Sm(SO4)(OH) (P21/c): calculated and measured properties

Volume. Calculations give 11.13 Å³/atom with r²SCAN. Measurements give 11.08 Å³/atom (100 K, diffraction).